crystal & symmetry & case & method & remark & result & experimental value \\
\hline
Al₂Ir₅La & I4/mmm & - & r²SCAN & without LO-TO splitting & highest phonon wavenumber at q = 0 (without LO–TO splitting) 366 cm^-1 & - \\
Cs₃Cu₂P₂Rb & Pm & - & vdW-DF2 & - & me* 0.27 m0 & - \\
Mg2Hg5S7 & R3m & +1.5% shear strain between [0001] and [1-100] & PET-OMAD-S (machine-learned potential) & without LO-TO splitting & highest phonon wavenumber at q = 0 (without LO–TO splitting) 356 cm^-1 & - \\
Co₂CuNb₃ & P3̄m1 & under uniaxial strain of +2% in the [112̄0] direction, other dimensions fixed & MACE-MPA-0 (machine-learned potential) & without LO-TO splitting & highest phonon wavenumber at q = 0 (without LO–TO splitting) 242 cm^-1 & - \\
Al₉NiTi₂ & P1̄ & - & optB86b-vdW & - & calculated Eg 0.00 eV & - \\
CSi & Cmmm & -0.8% (001) biaxial strain & SCAN+rVV10 & - & mean atomic volume 14.2 Å^3/atom & unstrained CSi (24-layer polytype, R3m): volume 10.37 Å³/atom (diffraction) \\
CdInAlSe3Te & P1 & - & r²SCAN & - & formation enthalpy -0.77 eV atom⁻¹ & - \\
SrZnBiH & P3m1 & - & HSE06 & - & calculated Eg 1.06 eV & - \\
Na2HgSnS4 & I-4 & - & r²SCAN & - & one-third of the trace of the high-frequency dielectric tensor 4.590; n_avg (long-wavelength limit, mean over directions) 2.143 & - \\
Ru₂SiV & Fm3̄m & under 7.5 GPa pressure & HISS & not the ground state; without LO-TO splitting & highest phonon wavenumber at q = 0 (without LO–TO splitting) 325 cm^-1 & - \\
BiBr₆CsNa₂ & R3 & - & r²SCAN+D3(BJ)-ATM & - & me* 1.12 m0 & - \\
NiSiTi & C2/m & - & PBEsol & without LO-TO splitting & highest phonon wavenumber at q = 0 (without LO–TO splitting) 476 cm^-1 & - \\